Crystal  Space group  Case  Functional  Remark  Result  expt.
galena (PbS)  -  -  r2SCAN+SOC  -  volume 26.3 Å³ per atom  volume = 26.15 Å³/atom (diffraction)
gamma-MoC  P-6m2, No. 187  at 3 GPa  RPBE  -  density of states within about 0.2 eV of the Fermi level 0.218 states/eV per atom; mean Fermi velocity 5.501 10⁵ m/s  -
Ta2NbMoP4  P3m1, No. 156  biaxially strained by +4.5% in the (0001) plane  DFT-r2SCAN  -  strain normal to the (0001) plane -3.017 %  -
1T-HfS2  -  biaxially strained by -3% in the (0001) plane  optB88-vdW  -  volume 21.3 Å³ per atom  -
WMoO4  P-6m2  -  vdW-DF2  -  calculated band gap 0.43 eV  -
cubic diamond (C)  -  -  DFT-PBEsol  -  shear modulus (Hill average) 513.2 GPa; Young's modulus (Hill average) 1105 GPa; elastic constant C11 1021 GPa; elastic constant C12 142.5 GPa; elastic constant C44 569.6 GPa  shear modulus = 534.3 GPa (diamond, Brillouin scattering), Young's modulus = 1200 GPa (diamond, approximate value), C11 = 1076.4 GPa (cubic, 298 K), C12 = 125 GPa (cubic, single crystal), C44 = 576 GPa (diamond, single crystal, 298 K, adiabatic)
Zn2SnO4  Pbam  +1% biaxial strain in the (001) plane  DFT-PBE  -  energy relative to the unstrained cell 1.597 meV/atom; mean in-plane stress, positive in tension 2.342 GPa  -
GeSi9  Imm2, No. 44  -  PET-OMAD-S (machine-learned potential)  -  shear modulus (Hill average) 49.35 GPa; Young's modulus (Hill average) 124.2 GPa; Poisson's ratio (Hill average) 0.258; Vickers hardness (empirical estimate) 7.452 GPa; longitudinal speed of sound in a polycrystal 7.534 km/s; transverse speed of sound in a polycrystal 4.302 km/s  -
Tm2NiIn8  P4/mmm, No. 123  -  DFT-PBE  4f levels left out  calculated gap between filled and empty bands at the mesh's k-points, which can be wider than the band gap (0 if under 0.1 eV) 0.00 eV  -
NaEuTl2  P4/mmm, No. 123  -  DFT-PBE  -  lattice constant a 3.905 Å; lattice constant c 7.763 Å; density 8.188 g/cm³; mean distance to the nearest neighbour 3.333 Å  -
SiGe  P6_3mc, No. 186  -  DFT (LDA)  -  calculated band gap 0.17 eV  Si0.5Ge0.5 (alloy, amorphous): optical gap = 1.43 eV (film, hydrogenated a-Si,Ge:H, about 50 at.% Ge, magnetron sputtered, Tauc plot)
CdZnO2  Cm, No. 8  (001) biaxial strain, ε_∥ = +2%, ε_⊥ = 0  DFT-PBEsol  -  energy relative to the unstrained cell 7.792 meV/atom; mean in-plane stress, positive in tension 4.577 GPa  -
NaLaHf2O6  Amm2, No. 38  at 2 GPa  DFT-PBEsol  -  electron effective mass 0.76 electron masses  -
NiRu  P4/mmm, No. 123  -  DFT (LDA)  -  elastic Debye temperature 513.5 K  -
SnSiO4  C2, No. 5  +1% uniaxial strain parallel to [100]  DFT-PBE  -  volume 19.0 Å³ per atom  -
Mg2SSe  P4/mmm, No. 123  -  DFT (LDA)  -  hole mass (harmonic mean over directions) 0.399 m_e  -
Cs2PbSnI6  Pmc21  -  HSE06@PBE  doubtful: the k-points may have missed a band edge, or a crossing of bands  calculated band gap 2.70 eV  Cs2PbSnI6 (alloy, Pnma): band gap = 1.35 eV (film, optical absorption onset)
RuIr  R-3m  -  DFT-r2SCAN  -  volume 13.9 Å³ per atom  -
Sr2TaSnO6  P4/mmm, No. 123  -  SCAN  doubtful: it includes the strain energy of another functional's geometry  formation energy -2.77 eV per atom  -
Sn5S3Se7  Cm, No. 8  -  PBE+D3(BJ)  -  calculated band gap 0.59 eV  -
L12 LaPd3  Pm-3m, No. 221  -  revPBE  -  calculated band gap 0.00 eV  band gap = 0 eV (a metal, no gap)
Y2AlBN4  Cm  at 10 GPa  DFT-r2SCAN  -  longest distance from Y to its first shell of neighbours 2.801 Å; change in volume -8.130 %  -
TaVSi4  P6_222, No. 180  -  PET-OMat-S (machine-learned potential)  -  formation energy -0.45 eV per atom  -
Pt2Zn3  P6_3/mmc, No. 194  lattice parameters set to Pt2Sn3 values  DFT-PBEsol  -  mean distance to the nearest neighbour 2.737 Å; mean distance from the Zn site to its first shell of neighbours 3.000 Å  -